Computed values

* RuP₂O₇ (space group P1̄, no. 2): r2SCAN (remark: without LO-TO splitting) ω_max(Γ) 1203 1/cm
* Ba₂PdO₃ (space group Immm, no. 71): r2SCAN (remark: has imaginary modes; without LO-TO splitting) ω_max(Γ) 505 1/cm
* Hf3SiO8 (space group I-42m): r2SCAN (remark: without LO-TO splitting) ω_max(Γ) 856 1/cm
* Sr₄SnTe₅ (space group I4, no. 79): r2SCAN+rVV10 (remark: without LO-TO splitting) ω_max(Γ) 132 1/cm
* Ba2Cu2NiF12 (space group P-1): r2SCAN+U (remark: without LO-TO splitting) ω_max(Γ) 531 1/cm
* C₆H₈N₂ (space group P2₁/c, no. 14): r2SCAN+rVV10 (remark: without LO-TO splitting) ω_max(Γ) 3127 1/cm
* CaGeIrO₆ (space group P3̄1c, no. 163): r2SCAN (remark: without LO-TO splitting) ω_max(Γ) 731 1/cm
* CuC₃N₃H₄Cl (space group P1̄, no. 2): r2SCAN+rVV10 (remark: without LO-TO splitting) ω_max(Γ) 3259 1/cm
* RuO(SO4) (space group C2/c): r2SCAN (remark: without LO-TO splitting) ω_max(Γ) 1139 1/cm
* CuNO3 (space group R-3c): r2SCAN (remark: without LO-TO splitting) ω_max(Γ) 1275 1/cm
* Gd2Sn2O7 (space group Fd-3m): PBEsol (remark: without LO-TO splitting) ω_max(Γ) 707 1/cm; vs expt.: highest zone-centre phonon 741 cm⁻¹ (Raman)
* Ba2SrAl2P4 (space group C2/m): r2SCAN+rVV10 (remark: without LO-TO splitting) ω_max(Γ) 443 1/cm